Calculated properties

Within r2SCAN, orthorhombic AsNbSe4 (space group Cmmm, orthorhombic) is found to have a V/N of 24.7 Å^3/atom.

Within r2SCAN+rVV10, tetragonal SnZnO2 (space group P4mm, tetragonal) is found to have a V/N of 16.7 Å^3/atom.

Within LDA, rhombohedral RbLaF4 (space group R-3m, rhombohedral) ((0001) in-plane biaxial strain of +0.8%) is found to have a V/N of 17.8 Å^3/atom. In experiments on unstrained RbLaF4 (Pnma), the volume is 16.84 Å³/atom (295 K, diffraction).

Within optB88-vdW, 3R-molybdenum disulfide is found to have a V/N of 18.1 Å^3/atom. In experiments on it, the volume is 17.61 Å³/atom (diffraction).